Computed values

Measurements on unstrained As1 Na1 S2 (P21/c) find a band gap of 2.23 eV. When As1 Na1 S2 (space group Pm, monoclinic) (at the lattice parameters of NaSbS2) is calculated with B1WC, the computed smallest direct gap is 1.147 eV.
We ran PET-OMAD-S (machine-learned potential) on Cd1 Hg1 Mg1 Se3 (space group Cm, monoclinic) and found that its formation energy is -0.65 eV per atom.
When Cl6 Li2 Re1 (space group R-3, rhombohedral) is calculated with r²SCAN+D3(BJ), the density is 3.578 g/cm³, the mean distance to the nearest neighbour is 2.402 Å, the lattice constant a is 6.195 Å, the lattice constant c is 17.29 Å and the mean distance from the Re site to its 6 nearest neighbours is 2.367 Å.
We ran DFT-PBEsol on Cu1 Sn1 Zr2 (space group P4/mmm, tetragonal) and found that its lowest optical phonon at the zone centre (negative if imaginary) is 86.46 cm⁻¹.
Experiment gives unstrained BN (F-43m) a volume of 5.91 Å³/atom (diffraction). When w-BN (+2.4% [1-100] uniaxial strain) is calculated with GFN1-xTB (tight binding), the volume is 6.0 Å³ per atom.
We ran MACE-MPA-0 (machine-learned potential) on C2 Lu3 (space group P-3m1, trigonal) and found that its shear modulus (Hill average) is 38.62 GPa, its Young's modulus (Hill average) is 101.0 GPa, its elastic constant C11 is 186.2 GPa, its elastic constant C12 is 67.00 GPa, its elastic constant C13 is 46.53 GPa and its elastic constant C33 is 117.9 GPa.
We ran DFT-HSE06 on SiGe7 (space group I-42m) and found that its computed band gap is 0.81 eV.
We ran r²SCAN+SOC on Ba1 La1 Si2 Zn2 (space group C2/m, monoclinic) and found that its volume is 24.6 Å³ per atom.
As measured, HfO2 (P21/c) has a volume of 11.53 Å³/atom (diffraction). When monoclinic HfO2 (space group P2_1/c, monoclinic) is calculated with DFT-PBEsol, the volume is 11.4 Å³ per atom.
We ran DFT-PBEsol on Ag1 Cu1 In2 (space group I4/mmm, tetragonal) and found that its density of states within about 0.2 eV of the Fermi level is 0.336 states/eV per atom, its mean Fermi velocity is 10.75 10⁵ m/s, its elastic constant C11 is 111.2 GPa, its elastic constant C12 is 58.26 GPa, its elastic constant C13 is 75.49 GPa and its elastic constant C33 is 105.6 GPa.
When Ag1 Au1 Pt2 Zr8 (space group I4/mmm, tetragonal) (-1.6% isotropic strain within the (100) plane) is calculated with r²SCAN+SOC, the computed band gap is 0.00 eV.
When Cs1 Sc1 Se2 (space group R-3m, rhombohedral) is calculated with DFT-PBEsol, the elastic constant C13 is 25.46 GPa, the elastic constant C33 is 91.25 GPa, the elastic constant C44 is 27.55 GPa, the Poisson's ratio (Hill average) is 0.249, the longitudinal speed of sound in a polycrystal is 3.936 km/s and the transverse speed of sound in a polycrystal is 2.276 km/s.